r2SCAN gives Na2Li2SrP2 (R-3m) a volume per atom of 21 Å3/atom. r2SCAN gives Hg4O2TeS (Cm) a volume per atom of 22 Å3/atom. MACE-MPA-0 (machine-learned potential) gives SnSi7 (I-42m) (-1% biaxial strain in the (001) plane) a volume per atom of 22 Å3/atom. PBEsol predicts that SnSi2 (I-4m2) (at 6 GPa) has a volume per atom of 23 Å3/atom. r2SCAN predicts that palmierite-type Ba3Nb2O8 has a volume per atom of 17 Å3/atom. Measurements on it find a volume of 17.29 Å³/atom (diffraction). PET-OMAD-S (machine-learned potential) predicts that alpha-CaH2 has a volume per atom of 11 Å3/atom. Experiment gives it a volume of 11.98 Å³/atom (diffraction). r2SCAN gives MnP-type PtGe a volume per atom of 16 Å3/atom. In experiments on it, the volume is 16.14 Å³/atom (diffraction). r2SCAN predicts that Pb4SnS4Se (R3m) has a volume per atom of 27 Å3/atom. r2SCAN+SOC gives WTi4 (C2/m) a volume per atom of 17 Å3/atom. SevenNet-0 (machine-learned potential) gives CaSc2AlO (P4/mmm) a volume per atom of 19 Å3/atom. mBEEF gives KNaS (P4/nmm) a volume per atom of 28 Å3/atom. r2SCAN+D3(BJ)-ATM gives Sc2C (I4_1/amd) a volume per atom of 17 Å3/atom. r2SCAN+D3(BJ) predicts that AgBS2 (C2/c) (remark: doubtful: it relaxed to a cell whose proportions differ from the given one's by over 8%) has a volume per atom of 18 Å3/atom. PBEsol gives VMn2 (C2/m) a volume per atom of 11 Å3/atom. MS0 predicts that Ta4Rh (I4/m) has a volume per atom of 17 Å3/atom. r2SCAN predicts that Zr2RhAu (P4/mmm) has a volume per atom of 19 Å3/atom.